Calculated properties

compound & space group & system & functional & remark & calculated electronic band gap [eV] & lab value \\
\hline
PtNb & Pnma, #62 & on the lattice of NbCo & HISS & - & 0.00 & unstrained PtNb (phase not stated): band gap = 0 eV (a metal, no gap) \\
xenon (Xe) & P6$_{3}$/mmc, #194 & - & DD-RSH-CAM & - & 10.29 & Xe (Fm-3m): optical gap = 8.37 eV (n=1 exciton in vacuum-ultraviolet absorption) \\
Pb7S3SeTe3 & R3m & - & r²SCAN & - & 0.56 & - \\
C$_{2}$F$_{3}$N & P2$_{1}$/c, #14 & at 1.5 GPa & HSE06+D3(BJ) & - & 8.56 & - \\
Al$_{3}$GaAs$_{4}$ & R3m, #160 & -1% biaxial strain in the (0001) plane & WC & - & 1.26 & unstrained Ga0.25Al0.75As (alloy, F-43m): band gap = 2.0 eV (300 K, indirect, Schottky barrier photoresponse) \\
defect chalcopyrite In$_{2}$HgTe$_{4}$ & - & - & r²SCAN & - & 0.95 & band gap = 0.86 eV \\
K2NiF4-type calcium orthogermanate & I4/mmm, #139 & -1.5% biaxial strain in the (001) plane & revTPSS & - & 3.52 & - \\
Ge$_{2}$HgS$_{2}$Te & P-3m1, #164 & - & HSE & doubtful & 0.42 & - \\